DFT results

DFT-LDA run on trigonal ZrVN2 [P-3m1, #164], ε_biax = -4.5% in the (0001) plane finished: density of states within about 0.2 eV of the Fermi level = 0.543 states/eV per atom, mean Fermi velocity = 3.841 10⁵ m/s
rev-vdW-DF2 run on hexagonal WSeTe [P-6m2, #187], ε_biax = +0.75% in the (0001) plane finished: hole mass (harmonic mean over directions) = 0.625 m_e, energy relative to the unstrained cell = 1.476 meV/atom, mean in-plane stress, positive in tension = 1.353 GPa
rev-vdW-DF2 run on monoclinic SnGe3Se3Te [Pm, #6] finished: volume = 25.9 Å³/atom
GW (G₀W₀@PBE) run on cubic perovskite AlLaO3, +3% axial strain along [110] at fixed cross-section finished: calculated smallest direct gap = 4.654 eV [experiment: unstrained AlLaO3 (R-3c): band gap = 5.6 eV (single crystal, optical measurement)]
GW (G₀W₀@PBE) run on tetragonal YSc2GaN4 [P4/mmm, #123] finished: calculated smallest direct gap = 0.953 eV
PET-MAD-S 1.6 (machine-learned potential) run on hexagonal AgBaBi [P-6m2, #187] finished: lowest optical phonon at the zone centre (negative if imaginary) = 52.57 cm⁻¹
DFT (PBEsol) run on monoclinic MgCd2ZnS4 [Pm, #6] (remark: without LO-TO splitting) finished: highest zone-center phonon = 334 cm-1
DFT (PBE) run on tetragonal MnHg [P4/mmm, #123], in the PdHg lattice finished: density of states within about 0.2 eV of the Fermi level = 0.843 states/eV per atom, mean Fermi velocity = 4.459 10⁵ m/s, spin polarisation near the Fermi level = -59.17 %, largest spin moment on one atom = 3.631 μB, shear modulus (Hill average) = 28.13 GPa, Young's modulus (Hill average) = 75.84 GPa [experiment: unstrained MnHg (Pm-3m): ordered moment = 3.9 μB (for Mn, neutron diffraction)]